rhombohedral barium bismuth iridium oxide (Ba2BiIrO6) [R-3] / r2SCAN / crystal density: 8.38 g/cm3 / energy relative to the most stable decomposition products: 19 meV/atom / cohesive energy per atom: 4.94 eV/atom / density of states at the Fermi energy: 0.21 per eV per atom
cubic erbium palladium antimonide (Er3Pd8Sb4) [Fm-3m] / r2SCAN / E_f: -0.88 eV/atom
orthorhombic intermetallic CaAgIn4 [Cmcm] / r2SCAN / total magnetic moment per atom: 0.00 μ_B/atom
FeSi-type SbZr, (110) surface / r²SCAN+rVV10 / vacuum work function: 4.54 eV
BaMgIn3 [I-4m2] / r2SCAN / width of the photon-energy range with indefinite permittivity: 0.00 eV / CIELAB chroma C*ab: 2 / lightness L*: 80 / CIE a*: 1 / b* component in CIE L*a*b* color space: -2 / lowest principal plasma energy: 2.86 eV
rhombohedral intermetallic Y2Zn15Ga2 [R-3m], (01-11) surface / r2SCAN / surface energy per unit area: 1.13 J/m2
orthorhombic Al2Mo3O12 / r²SCAN with independent particles and HSE06's gap, at 589 nm / Δn at 589 nm (for hν < direct Eg): 0.008 / n at 589 nm (for ħω < direct Eg): 1.93
MnWO4 [P2/c], temperature: 300, mass of: W, mass: 96.0 / Boltzmann equation in PET-OMat, on a structure that the potential relaxed and DFT didn't, with W's mass set to 96 / direction-averaged lattice thermal conductivity κ_lat at 300 K from the phonon BTE with a machine learning potential and one element's atomic mass altered: 5.73 W m-1 K-1 / largest principal value of the MLIP-BTE lattice thermal conductivity tensor at 300 K after mass substitution on one element: 7.89 W m-1 K-1 / lattice thermal conductivity along the least conductive direction at 300 K (BTE, machine-learned potential, atomic mass of one element changed): 4.29 W m-1 K-1 / MLIP-BTE phonon thermal conductivity anisotropy factor (highest/lowest direction) at 300 K with one element's atomic mass modified: 1.84 / directionally averaged lattice thermal conductivity of the isotopically pure crystal at 300 K from the Boltzmann transport equation using a machine-learned interatomic potential, with a modified mass for one element: 5.74 W m-1 K-1 / mean frequency-normalised phonon broadening at 300 K from Boltzmann transport using an ML force field with one element's atomic mass artificially changed: 1.84 %
TlSe-type GaInSe2 [I4/mcm] / r²SCAN+rVV10, from the Fermi surface / ⟨ħω_p⟩: 0.44 eV
CuHg2AlS4 [I-42m] / DD-r²SCANH with spin-orbit coupling / computed bandgap energy: 1.41 eV
Lu3Au3Bi4 [I-43d], (211) surface / r2SCAN (remark: may be polar) / surface energy per unit area: 0.78 J/m2
Y2Sc2O [P4/mmm] / linear response in r²SCAN / dimensionless e-ph coupling constant: 0.55
TlSc4S3 [P63/mmc] / r2SCAN / K0: 92 GPa
rhombohedral C4Mn3NaO12 [R32] / Boltzmann equation in r²SCAN+U / off-diagonal share of the phonon thermal conductivity at 300 K in an r2SCAN+U BTE calculation: 39.97 % / mean phonon Γ/ω at 300 K (r2SCAN+U BTE): 5.89 %
tetragonal Cu2MgSiTe4 [I-42m] / HSEsol / computed minimum direct energy gap: 1.70 eV / crystal density: 5.27 g/cm3 / energy relative to the most stable decomposition products: -2 meV/atom
L10 MnIr [P4/mmm] / r2SCAN / average volume per atom: 13.6 Å3/atom [experiment: volume 13.53 Å³/atom (diffraction)]
monoclinic Mo2O12P2Sr [P2_1/c], element: Sr / r²SCAN, harmonic / lowest zone-centre optical mode frequency calculated with r2SCAN (negative if imaginary): 53 cm^-1 / maximum Γ-point phonon frequency ω_max (r²SCAN, no non-analytic term correction): 1133 cm^-1 / lowest r2SCAN phonon frequency at zone-boundary points q = G/2 (negative if imaginary): 43 cm^-1 / max. imag. phonon freq. (r2SCAN, listed as negative, 0 if none): 0 cm^-1 / maximum phonon frequency (r2SCAN): 1147 cm^-1 / ⟨ωph⟩ (r2SCAN): 466 cm^-1
Te2Se3Br [P-1], (100) surface / r²SCAN+rVV10 / surface energy per unit area: 0.17 J/m2
Fe2WO6 [Pbcn] / r²SCAN+U / E_f: -1.91 eV/atom
rhombohedral intermetallic GdNi3 [R-3m], (01-12) surface / r2SCAN / surface energy per unit area: 1.77 J/m2
ramsdellite TiO2 [Pnma] / r²SCAN+rVV10 / average volume per atom: 11.1 Å3/atom [experiment: volume 11.43 Å³/atom (diffraction)]
monoclinic CuO6SbV [Pc] / r²SCAN+U / highest magnetic moment on any atom: 0.69 μB / μ_0M_s: 0.00 T / min(E_non-FM) − EFM: -8 meV per magnetic atom
hexagonal Al9BO18SrZr [P6_3/m] / r2SCAN / energy relative to the most stable decomposition products: -5 meV/atom
hexagonal CaOSZn [P6_3mc] / r2SCAN / highest principal lattice thermal conductivity (LTC) at 300 K from an r2SCAN phonon BTE calculation: 7.63 W m-1 K-1
trigonal titanium tantalum carbide (Ti3Ta2C4) [P-3m1], (01-13) surface / r2SCAN / surface energy per unit area: 2.10 J/m2
trigonal Cl6Li2Te [P-31m] / r²SCAN+rVV10 / electron effective mass for density of states calculations: 2.41 m_e / hole density-of-states effective mass: 1.80 m_e / smallest vertical gap to the next band up among states near the conduction band edge: 0.00 eV / effective electron mass mn* in the direction of lowest mass: 0.60 m_e / electron effective mass in the heaviest direction: 1.09 m_e / splitting between the spin-up and spin-down conduction band minima: 0.00 eV
orthorhombic perovskite InO3Y / r²SCAN+rVV10 / E_f: -2.88 eV/atom
tetragonal silver mercury indium telluride (AgHg2InTe4) [I-42m] / r2SCAN / crystal density: 6.77 g/cm3 / energy relative to the most stable decomposition products: 0 meV/atom / cohesive energy per atom: 2.20 eV/atom / density of states at the Fermi energy: 0.00 per eV per atom
tetragonal magnesium mercury telluride (MgHg4Te5) [I-4m2] / r²SCAN+rVV10 / crystal density: 7.05 g/cm3 / energy relative to the most stable decomposition products: 7 meV/atom / cohesive energy per atom: 2.04 eV/atom
orthorhombic NOP [I2_12_12_1] / HSE06 / lattice thermal conductivity (LTC) along the highest-LTC direction, HSE06-BTE, 300 K: 52.98 W m-1 K-1
orthorhombic barium strontium gold silicide (BaSrAuSi3) [Fmmm] / r2SCAN / crystal density: 5.61 g/cm3 / energy relative to the most stable decomposition products: 6 meV/atom / cohesive energy per atom: 4.21 eV/atom / density of states at the Fermi energy: 0.13 per eV per atom
CuCr2S4 [Fd-3m] / r2SCAN / E_f: -0.89 eV/atom